Computed values

DyLuCu2O4 (R-3m), (10-14) surface, against: GaAs by r2SCAN+rVV10 (remark: 4f levels left out) → semilocal ionisation energy 4.73 eV, semilocal electron affinity 1.98 eV
CuReO₄ (211) (No. 215) by r2SCAN+U+rVV10 → surface energy 0.5 J/m²
MnAl₃₀GeO₄₈ (No. 1), element: Mn by r2SCAN → field gradient Vzz at Mn 4.22 10²¹ V/m², asymmetry η of the gradient at Mn 0.40, quadrupole coupling of ⁵⁵Mn 33.64 MHz, frequency of ⁵⁵Mn's highest NQR line 9.80 MHz
ordered AgGaTe₁.₅Se₀.₅ (No. 5), substitutional Zn on the Ga site by a hydrogen-like model (on r2SCAN+rVV10's band mass) (remark: a hydrogen-like estimate) → defect's deepest level, from the nearer band edge 0.03 eV, dopant acceptor level above the valence-band top 0.03 eV
CsAg2I3 (Cmcm) by r2SCAN → volume 38 Å³ per atom [measured: CsAg2I3 (Pnma): volume 39.52 Å³/atom (diffraction)]
RbLa₃In₂Te₃ (No. 156) by r2SCAN+rVV10 → net moment 0.0 μB per atom
SmCo₂RuB₂ (111) (No. 65) by r2SCAN → work function 3.9 eV
LiCoSi2O6 (C2/c) by r2SCAN → density 3.75 g/cm³, energy above competing phases 57 meV/atom, cohesive energy 5.73 eV/atom
PbTcO₃ (No. 74) by r2SCAN → largest atomic moment 1.52 μB, magnetisation 0.00 T, lead of parallel spins over the best other order -307 meV per magnetic atom
Sc₂In₄O₉ (No. 165) by r2SCAN → calculated band gap 3.1 eV
Li₂MgBr₄ (No. 69) by r2SCAN+rVV10 → energy of formation -1.7 eV per atom
Na₃Bi₂SbSe₆ (No. 12) by r2SCAN+rVV10 → density 5.76 g/cm³, energy above competing phases 9 meV/atom, cohesive energy 3.10 eV/atom
Cr5B3 (I4/mcm), (102) surface, no spin by r2SCAN → surface energy 3.5 J/m²
Mg3Al14O24 (P-3m1), (10-10) surface by r2SCAN → ionization potential 6.5 eV
RbSi11P3 (P2/m) by HSE06 → calculated band gap 1.2 eV
Ca2CdAs2 (Cmc21), neutral Cd vacancy by r2SCAN → change of the net moment by a vacancy 0.00 μB
Ti₄Ta₂C₅ (131) (No. 12) by the study of adsorption in HSE06+D4 (starting from r2SCAN's structures) → adsorption energy of H by HSE06+D4 -1.08 eV
Sr₂BeSb₂ (No. 59) by r2SCAN+rVV10 → energy of formation -0.9 eV per atom
CdGeAs₂ (No. 26) by r2SCAN → density 5.48 g/cm³, energy above competing phases 43 meV/atom, cohesive energy 2.78 eV/atom, states at Fermi level 0.03 per eV per atom [measured: CdGeAs2 (chalcopyrite, I-42d): density 5.6 g/cm³ (pycnometric)]
MnFeB2 (Pmc21) by r2SCAN → net moment 1.1 μB per atom [measured: MnFeB2 (alloy, Pnma): saturation moment per atom 0.6816 μB (magnetometry)]
Ba₅Ir₄As₄Br₂F₄ (No. 139) by r2SCAN+rVV10 → net moment 0.0 μB per atom
Sc3TiC2 (Pmma), dilute O solute by r2SCAN → heat of solution of O on C's site -7.08 eV, heat of solution of O on C's site at saturation -0.23 eV, change of volume by one atom of O on C's site -5.8 Å³
CaYGaGeO₆ (No. 7) by r2SCAN+rVV10 → net moment 0.0 μB per atom
Ga₂AlIrO₆ (No. 11) by HSE06 → energy of formation -1.9 eV per atom
ordered GaTe₀.₅Se₀.₅ (No. 160) by HSE06 → calculated band gap 1.2 eV [measured: GaTe0.5Se0.5 (alloy, monoclinic, C2/m): band gap 1.8 eV (nanostructure, photoluminescence)]
Cr2SnF8 (P2/c) by HSE06 → calculated band gap 4.0 eV
ScHf₂NbC₃N (No. 160), Cu in dilute solid solution by r2SCAN → heat of solution of Cu 2.82 eV, heat of solution of Cu at saturation 2.82 eV, change of volume by one atom of Cu 9.0 Å³, excess of the heat at saturation over that from the element 0.00 eV
Cr₃Si₄ (No. 139) by r2SCAN → density 5.49 g/cm³, energy above competing phases 64 meV/atom, cohesive energy 4.35 eV/atom, states at Fermi level 0.36 per eV per atom
Ni₄GeO₆ (No. 51) by r2SCAN+U → mean surface energy of the equilibrium shape 0.76 J/m², share of the equilibrium shape on its main form of face 62 %, flatness of the equilibrium shape 3.28, elongation of the equilibrium shape 1.03, sphericity of the equilibrium shape 0.69, formation energy of a 5 nm particle -1.329 eV per atom
Ni3CuN (Pm-3m) by r2SCAN → energy of formation 0.0 eV per atom
Ti7WRu6 (R-3) by r2SCAN → volume 15 Å³ per atom
K₂LiPtF₅ (No. 123) by r2SCAN+rVV10 → energy of formation -2.5 eV per atom